Mg8Hf3ZrPb4 (I4/mmm) / PET-MAD-S 1.6 (machine-learned potential) / cell volume per atom: 22 Å3/atom
Ba5Bi2O2 (C2/m) / DFT-HSE06 / cell volume per atom: 35 Å3/atom
MoWIn2O8 (P-1) / SevenNet-0 (machine-learned potential) / cell volume per atom: 13 Å3/atom
Ni2Si (I4/mmm) / PET-OMat-S (machine-learned potential) (remark: doubtful) / cell volume per atom: 12 Å3/atom [experiment: Ni2Si (P63/mmc): volume 10.22 Å³/atom (diffraction)]